Simulation summary

- CrSi (P2_13): DFT (LDA) V/N 11.5 Å3/atom [experiment: volume 12.33 Å³/atom (diffraction)]
- U3Si (I4/mcm): DFT (LDA) V/N 18.1 Å3/atom [experiment: volume 19.77 Å³/atom (diffraction)]
- YNiSi3 (Cmmm): PBE0 V/N 16.1 Å3/atom [experiment: YNiSi3 (Amm2): volume 16.59 Å³/atom (diffraction)]
- defect chalcopyrite CdGa2S4 (I-4): r²SCAN-L V/N 22.9 Å3/atom [experiment: volume 22.37 Å³/atom (diffraction)]
- K (Im-3m): PBE+D3 V/N 68.8 Å3/atom [experiment: volume 71.77 Å³/atom (66 K, diffraction)]
- delta-CsPbI3: LAK V/N 47.7 Å3/atom [experiment: volume 44.51 Å³/atom (295 K, diffraction)]
- monoclinic CuF2: DFT (LDA) V/N 10.8 Å3/atom [experiment: volume 11.57 Å³/atom (diffraction)]
- BaHgSe2 (Pmc2_1): rev-vdW-DF2 V/N 31.2 Å3/atom [experiment: volume 30.76 Å³/atom (153 K, diffraction)]